Relaxed structures from a DFT study of interstitial Ag in GaSb (F-43m)

They can include metastable forms and reference structures, such as a clean host or a free molecule. Learned potentials proposed many of the starting structures, and made any amorphous part.

A periodic cell (AgGa27Sb27, charge -1), relaxed in DD-RSH-CAM:
55
Lattice="9.157 0 -9.157 0 9.157 -9.157 9.157 9.157 0" pbc="T T T"
Sb 10.686 10.717 -16.786
Sb 13.761 13.731 -16.804
Sb 16.806 16.797 -16.786
Ga 6.108 9.155 -15.259
Ga 12.221 9.197 -15.248
Sb 16.819 13.71 -13.777
Sb 13.722 16.805 -13.75
Sb 10.684 7.671 -13.735
Sb 7.63 10.676 -13.729
Sb 13.738 10.741 -13.73
Sb 10.664 13.723 -13.708
Ag 13.699 13.652 -13.748
Ga 12.212 6.134 -12.213
Ga 9.122 9.122 -12.199
Ga 3.063 9.159 -12.205
Ga 15.264 9.196 -12.213
Ga 6.108 12.211 -12.207
Ga 15.254 15.211 -12.214
Ga 12.09 12.068 -12.101
Sb 10.694 4.59 -10.692
Sb 7.606 7.588 -10.706
Sb 13.739 7.667 -10.685
Sb 4.591 10.678 -10.678
Sb 16.8 10.715 -10.679
Sb 7.63 13.761 -10.687
Sb 10.69 16.8 -10.666
Sb 10.553 10.595 -10.56
Sb 13.692 13.713 -10.648
Ga 9.164 0.026 -9.152
Ga 9.145 6.085 -9.172
Ga 15.264 6.13 -9.161
Ga 6.124 9.132 -9.183
Ga 6.095 3.058 -9.145
Ga 3.066 6.119 -9.13
Ga 12.208 9.145 -9.136
Ga 9.162 12.253 -9.15
Sb 10.655 7.644 -7.66
Sb 7.761 10.604 -7.741
Sb 7.624 4.591 -7.624
Sb 4.585 7.678 -7.625
Sb 13.74 10.673 -7.627
Sb 10.696 13.759 -7.619
Ga 12.152 6.109 -6.163
Ga 6.198 12.076 -6.223
Ga 3.061 3.049 -6.103
Ga 9.143 3.061 -6.094
Ga 0.021 6.112 -6.093
Ga 6.106 6.135 -6.103
Ga 9.187 9.144 -6.105
Sb 4.582 4.595 -4.578
Sb 7.638 7.665 -4.574
Sb 10.699 10.673 -4.576
Ga 0.02 3.058 -3.07
Ga 9.159 6.129 -3.048
Ga 3.066 3.064 -0.011
